With LDA, we obtain for the (100) ordered Hf0.5Ti0.5O2 surface (space group I-4m2, tetragonal) (t_film = 7.8 Å) a VBM depth below vacuum of 7.0 eV.
Calculations on a 2D form of AlB2N3 with HSE06 yield a VBM depth below vacuum of 6.2 eV.
With PBE0@PBE, we obtain for the (001) face of open-framework Si (Si24) (6.4 Å film with H-terminated surfaces) a VBM depth below vacuum of 5.2 eV.
Calculations on the (100) MgZn2Te3 surface (space group Imm2, orthorhombic) (t_film = 6.5 Å) with WC yield a VBM depth below vacuum of 5.4 eV.
Calculations on the (11-20) Cs2PtC2 surface (space group P-3m1, trigonal) (t_film = 8.4 Å) with PBEsol yield a VBM depth below vacuum of 2.3 eV.
With PBE, we obtain for the (110) Ca4ZnO5 surface (space group I4/m, tetragonal) (t_film = 15.9 Å) a VBM depth below vacuum of 3.6 eV.
Calculations on the (010) MgV2O6 surface (space group C2/m, monoclinic) (t_film = 6.9 Å) with PBEsol yield a VBM depth below vacuum of 7.6 eV.
With PBE, we obtain for the (11-20) surface of MgZnO2 (space group R-3m) (4.5 Å film) a VBM depth below vacuum of 4.0 eV.
Calculations on the (100) ZnSnN2 surface (space group Pca21, orthorhombic) (t_film = 5.9 Å) with PBE+D3(BJ) yield a VBM depth below vacuum of 5.1 eV.
Calculations on the (110) zinc-blende GaN surface (space group F-43m, cubic) (t_film = 9.6 Å) with PBE yield a VBM depth below vacuum of 5.8 eV. Experiment gives GaN (P63mc) an ionisation energy of 7.5 eV (p-type; sum of electron affinity and band gap).
With LDA, we obtain for a 2D form of beta-GaSe (number of layers: 2) a VBM depth below vacuum of 5.6 eV. Experimentally, GaSe (P-6m2) has an ionisation energy of 5.4 eV (ultraviolet photoemission in ultrahigh vacuum).
Calculations on the (001) orthorhombic SrH2 surface (t_film = 10.8 Å) with RPBE yield a VBM depth below vacuum of 4.3 eV.
With r2SCAN+rVV10, we obtain for a 2D form of brucite-type H2NiO2 (number of layers: 4) a VBM depth below vacuum of 2.8 eV.
Calculations on a sheet of MgPbO2 (space group P4mm) (1 layer) with r2SCAN+rVV10 (remark: doubtful) yield a VBM depth below vacuum of 4.4 eV.
With PBEsol, we obtain for the (0001) surface of α-quartz SiO2 (space group P3221) (9.1 Å film) a VBM depth below vacuum of 8.4 eV. Experiment gives SiO2 (amorphous) an ionisation energy of 9.4 eV.
With LDA, we obtain for a 2D form of GeSb2Se2Te2 (space group R3m, rhombohedral) (1 monolayer) (remark: doubtful) a VBM depth below vacuum of 5.9 eV.